compound, symmetry, case, method, remark, result, measured
Pd10CdIn, C2/m, -, HSEsol, -, cell volume per atom 15.1 A^3/atom, -
Fe6AlGe, "P4/mmm, #123", -, r2SCAN meta-GGA, -, lowest ω_opt(Γ) (< 0 if imaginary) 162.0 1/cm, -
BaAg2SiSe4, "I-42m, #121", -, r2SCAN meta-GGA, -, ΔEf -0.93 eV/atom, -
NbRu3Si2, "P4/mmm, #123", -, DFT (PBEsol), -, in-plane ρ0 × λ (⊥ c) 6.718 10⁻¹⁶ Ω m²; c-axis resistivity scaling figure of merit (ρ0λ) 35.85 10⁻¹⁶ Ω m²; VRH Poisson's ratio 0.334; vL (polycrystal) 6.550 km s⁻¹; aggregate shear-wave velocity VS 3.269 km s⁻¹; θD from elastic constants 460.7 K, -
ZrNb2ReS8, "P3m1, #156", (0001)-plane biaxial strain: +1.6%, v2-sregTM, -, density of electronic states g(E) within roughly 0.4 eV on either side of the Fermi level 0.601 states/eV per atom, -
MgZnO2, "P-6m2, #187", (10-10)-plane biaxial strain: +2%, DD-RSH-CAM, -, calculated minimum vertical band gap 5.253 eV, "MgZnO2 (alloy, P63mc): band gap 4.5 eV (film)"
Nb3Mo3NiAl, "Pmm2, #25", -, DFT (PBEsol), doubtful, electrical resistivity at 300 K 131.2 μΩ-cm, -
Ti2V3C4, C2/m, -, DFT (PBEsol), -, lowest ω_opt(Γ) (< 0 if imaginary) 223.5 1/cm, -